GGA-PBEsol gives a film with its surfaces parallel to the (100) planes of Mo1 V3 (approximately 9 Å thick, {100} in cubic notation, with tantalum replacing the outermost vanadium) a DOS within ~0.2 eV of EF of 1.219 states/eV per atom. HSE gives Mg substituting for Cu (site 2 of 2) in famatinite Cu3SbS4 (I-42m) (1 in 12) (remark: doubtful: a missing or small moment may come from starting with too little spin, or none) a DOS within ~0.4 eV of EF of 0.183 states/eV per atom. HSE gives a (100)-oriented tetragonal P2 Pd1 Rh1 Sr1 surface (I-4m2, No. 119) (thickness t = 4.1 Å) a DOS within ~0.2 eV of EF of 0.491 states/eV per atom. HSE predicts that Si-site Au (Au_Si) in orthorhombic N2 O1 Si2 (Cmc21, No. 36) (1 out of 16) has a lattice constant a of 8.940 Å, a cell parameter along the b axis of 5.534 Å, a cell length c of 4.872 Å, a mean distance between the dopant and its 4 nearest neighbours of 2.027 Å and a relative change in volume per atom of 1.271 %. r2SCAN+SOC predicts that a (100)-oriented orthorhombic Cu5 Pd1 surface (Cmmm, No. 65) (thickness t = 7.3 Å) (remark: doubtful) has a DOS within ~0.2 eV of EF of 0.345 states/eV per atom. HSE predicts that a (010)-oriented monoclinic Mn3 Na1 O6 surface (C2/m, No. 12) (thickness t = 4.2 Å) has an EA of 5.34 eV. r²SCAN predicts that a (10-10)-oriented trigonal Al5 N6 Sc1 surface (P31m, No. 157) (thickness t = 4.8 Å) has a theoretical smallest direct gap of 2.697 eV. LDA predicts that a (10-10)-oriented trigonal In2 Mg1 Rh3 surface (P-3m1, No. 164) (thickness t = 3.9 Å) has a vacuum work function of 4.61 eV. r²SCAN predicts that a (110) film of Mn2Fe3Co2 (about 11 Å thick (on the ordered crystal's own axes), with Pt for the outermost Co) has a DOS within ~0.2 eV of EF of 0.559 states/eV per atom, a spin polarisation in the vicinity of the Fermi level of -38.42 % and a maximum site-projected spin moment of 3.878 μ_B. vdW-DF-cx gives tetragonal Ca1 Cu4 Zn4 (I4/m, No. 87) a DOS within ~0.2 eV of EF of 0.364 states/eV per atom. r2SCAN+SOC predicts that the (10-10) surface of TiNbGe (P-62m) (17.8 Å film) (remark: doubtful: it includes the strain energy of another functional's geometry) has a surface energy γ of 2.33 J m-2. r2SCAN+D3(BJ)-ATM gives Si-site Bi (Bi_Si) in X1-La2SiO5 (1 out of 4) a theoretical maximum bandgap in the neighbourhood of the Fermi energy of 2.901 eV and a theoretical E_LUMO − E_HOMO of 0.974 eV. Experiment gives La2SiO5 (P21/c) an optical gap of 4.94 eV (undoped, indirect-allowed Tauc plot, diffuse reflectance). OFR2 gives Sc2NbB6 (P6/mmm) a ΔEf of -0.93 eV/atom. HSEsol predicts that hexagonal Nb1 Ni3 (P63/mmc, No. 194) has a volume per atom of 11.6 Å^3/atom. As measured, Nb1 Ni3 (Pmmn) has a volume of 12.44 Å³/atom (diffraction). SevenNet-l3i5 (machine-learned potential) gives La4B2O2N3 (Cm) a volume per atom of 14.8 Å^3/atom. SevenNet-0 (machine-learned potential) gives cubic Ir1 Nb1 Ta1 Ti1 (F-43m, No. 216) a volume per atom of 16.5 Å^3/atom.